Calculated properties

At the r²SCAN level, SiO₂ (space group I4₁/amd, No. 141) shows an energy of formation of -2.85 eV/atom. Experiment gives SiO2 (phase not stated) a formation enthalpy of -910.9 kJ/mol, or -3.147 eV/atom (298 K).
At the r²SCAN level, Ga₂HgCu₂S₅ (space group Cm, No. 8) shows an energy of formation of -0.59 eV/atom.
According to PET-OMat-S (machine-learned potential), Re₂NbS₃Se₃ (space group P3m1, No. 156) (remark: doubtful: it includes the strain energy of another functional's geometry) has an energy of formation of -0.42 eV/atom.
At the SCAN level, CuRu₃Y₂ (space group R3̄m, No. 166) (remark: doubtful: it includes the strain energy of another functional's geometry) shows an energy of formation of -0.33 eV/atom.
At the PET-MAD-S 1.6+D3(BJ) (machine-learned potential) level, Zn₃Be₂S₅ (space group R3m, No. 160) shows an energy of formation of -1.11 eV/atom.
At the LAK level, Pt₃TiHf₄ (space group Cmmm, No. 65) (remark: doubtful: it includes the strain energy of another functional's geometry) shows an energy of formation of -0.77 eV/atom.
At the PBEsol level, Zn5SnS5Se (space group Pm) shows an energy of formation of -0.66 eV/atom.
According to SG4, MgLi₂SiS₂Te₂ (space group C2, No. 5) has an energy of formation of -0.80 eV/atom.
According to PBEsol, ZnW₂C (space group R3̄m, No. 166) has an energy of formation of 0.15 eV/atom.
According to r²SCAN, Fe5Co (space group P2/m) (remark: doubtful: it includes the strain energy of another functional's geometry) has an energy of formation of -0.06 eV/atom.
At the PET-OMat-S (machine-learned potential) level, Mn₄As₃ (space group C2/m, No. 12) (remark: not the ground state) shows an energy of formation of -0.20 eV/atom.
At the PET-OMAD-S (machine-learned potential) level, In₂B₂N₃As (space group P3m1, No. 156) (remark: doubtful: it includes the strain energy of another functional's geometry) shows an energy of formation of -0.05 eV/atom.
At the PBEsol level, Al₃Ru₄Mo (space group Cmmm, No. 65) (Cmmm site ordering, fraction of unlike pairs = 42%) (remark: doubtful: it relaxed to a cell whose proportions differ from the given one's by over 8%) shows an energy of formation of -0.55 eV/atom.
According to MS2, In₂AlN₂P (space group Imm2, No. 44) (remark: doubtful: it includes the strain energy of another functional's geometry) has an energy of formation of -0.34 eV/atom.
According to SCAN+rVV10, IrMg₂O₄ (space group P2/m, No. 10) (remark: doubtful: it includes the strain energy of another functional's geometry) has an energy of formation of -1.90 eV/atom.
According to RPA@r2SCAN, CoSi₂ (space group Pnnm, No. 58) has an energy of formation of -0.07 eV/atom. In the lab, CoSi2 (Fm-3m) shows a formation enthalpy of -98.7 kJ/mol (powder, 298 K, Knudsen effusion mass spectrometry).